Calculated properties

* Ni₂ScSe₃F [#187]: PET-OMat-S (machine-learned potential) volume per atom 17.0 Å3/atom
* ZrTiN2 [C2/m]: LDA volume per atom 10.5 Å3/atom
* CsCl-type PbLi: PBE+D3 volume per atom 21.8 Å3/atom; vs lab value: volume = 21.84 Å³/atom (diffraction)
* ordered Sn₀.₅Ge₀.₅OSe [#65]: LDA volume per atom 17.2 Å3/atom
* ordered Hf₀.₅Zr₀.₅O₂ [#50], biaxial ε∥ = +1%, (100) plane: PBE volume per atom 11.6 Å3/atom
* Pb₃Zn [#194]: MS2 volume per atom 26.4 Å3/atom
* ZrW2 [Fd-3m], -1.2% uniaxial strain along [111]: PW91 volume per atom 18.7 Å3/atom; vs lab value: unstrained ZrW2 (Fd-3m): volume = 18.40 Å³/atom (diffraction)
* Bi2Te [P-3m1]: SevenNet-l3i5 (machine-learned potential) volume per atom 35.9 Å3/atom
* ordered SnS₀.₅Se₁.₅ [#164]: PET-OMat-S+D3(BJ) (machine-learned potential) volume per atom 24.8 Å3/atom
* NaNdO2 [I41/amd]: r2SCAN (remark: not the ground state) volume per atom 15.1 Å3/atom
* CoYEr₂ [#62]: PBE volume per atom 25.1 Å3/atom
* ZnMgPI [#156]: AM05 volume per atom 28.1 Å3/atom
* Ba₄KSb₃O [#140]: PBE volume per atom 37.1 Å3/atom
* In2GaN3 [P-3m1], +0.75% biaxial strain in the (10-10) plane: LDA volume per atom 11.3 Å3/atom
* ordered In₀.₂₅Ga₀.₂₅Al₀.₅N [#82], under uniaxial strain of -2.4% in the [100] direction: PET-MAD-S 1.6 (machine-learned potential) volume per atom 11.7 Å3/atom
* TiN, biaxial ε∥ = -0.75%, (001) plane: PET-OMat-S (machine-learned potential) volume per atom 9.5 Å3/atom; vs lab value: unstrained TiN (Fm-3m): volume = 9.49 Å³/atom (diffraction)
* NiNaKF₄ [#42]: r2SCAN volume per atom 13.8 Å3/atom
* H₁₂CuPbN₂O₆ [#2]: SevenNet-0+D3(BJ) (machine-learned potential) volume per atom 8.0 Å3/atom
* CoWGe [#151]: PBEsol volume per atom 13.5 Å3/atom
* TaN [#194]: PBEsol volume per atom 10.6 Å3/atom; vs lab value: volume = 9.89 Å³/atom (diffraction)
* rock-salt LiBr [Fm-3m]: r2SCAN volume per atom 20.3 Å3/atom; vs lab value: volume = 20.81 Å³/atom (diffraction)
* Sn₂SiGe₃ [#8], under uniaxial strain of +0.5% in the [010] direction: GFN1-xTB (tight binding) volume per atom 26.3 Å3/atom
* Mg2Si [Fm-3m]: CHGNet 0.3.0 (machine-learned potential) volume per atom 21.5 Å3/atom; vs lab value: volume = 21.34 Å³/atom (diffraction)
* BaSrF4 [P4/mmm]: PBE volume per atom 18.5 Å3/atom